Calculated properties

Task: estimate the DFT-r2SCAN result for cubic ordered Na0.25Li0.75I (Pm-3m, no. 221).
Answer: volume per atom 29 A^3/atom

Q: What does MACE-MPA-0 (machine-learned potential) give for Zn2Al5 (C2/m)?
A: The volume per atom is 16 A^3/atom.

Task: estimate the revTPSS result for monoclinic ordered Al0.75In0.25P0.5As0.25Sb0.25 (Pm, no. 6).
Answer: volume per atom 24 A^3/atom

Q: What does GFN1-xTB (tight binding) give for SiGe3C4 (Pm-3m)?
A: The volume per atom is 10 A^3/atom.

Q: What does DFT-PBE give for monoclinic ordered Hf0.5Ti0.5O2 (P21/m, no. 11)?
A: The volume per atom is 12 A^3/atom.

Experimentally, FeGe (P213) has a volume of 12.89 Å³/atom (diffraction).
Q: What does DFT-PBE give for hexagonal FeGe?
A: The volume per atom is 14 A^3/atom.

Task: estimate the PET-OMAD-S (machine-learned potential) result for Bi3GaBr3 (Pm-3m).
Answer: volume per atom 31 A^3/atom

Q: What does PET-OMat-S (machine-learned potential) give for orthorhombic ordered NiGe0.5Si0.5 (Pmm2, no. 25)?
A: The volume per atom is 12 A^3/atom.

Q: What does DFT-r2SCAN give for monoclinic AgS3Sb (C2/m, no. 12)?
A: The volume per atom is 26 A^3/atom.

Measurements on As (R-3m) find a volume of 21.30 Å³/atom (4 K, diffraction).
Task: estimate the DFT-PBE result for rhombohedral As.
Answer: volume per atom 23 A^3/atom

Q: What does MACE-MPA-0 (machine-learned potential) give for monoclinic ordered Al0.8Ga0.2P0.6As0.4 (Cm, no. 8)?
A: The volume per atom is 22 A^3/atom.

Q: What does DFT-r2SCAN give for GaSb?
A: The volume per atom is 29 A^3/atom.